First-principles data

compound	symmetry	observed	method	result
rhombohedral BaCO<sub>3</sub>	R-3c, No. 167	BaCO3 (Pnma): volume 15.23 Å³/atom (diffraction)	r2SCAN	V/N 17.1 Å³/atom
triclinic NaC<sub>2</sub>H<sub>3</sub>N<sub>4</sub>·2H<sub>2</sub>O	P-1, No. 2	-	the RPA on formation and cohesion (on r2SCAN's orbitals)	RPA-calculated E<sub>form</sub> -0.46 eV atom⁻¹; RPA atomization energy per atom 3.93 eV atom⁻¹
trigonal Sr<sub>2</sub>Bi<sub>2</sub>Te<sub>5</sub>	P-3m1, No. 164	-	r2SCAN+rVV10	V/N 36.0 Å³/atom
monoclinic Fe<sub>3</sub>Ir<sub>4</sub>(111)	C2/m, No. 12	-	r2SCAN	specific surface energy 2.67 J/m^2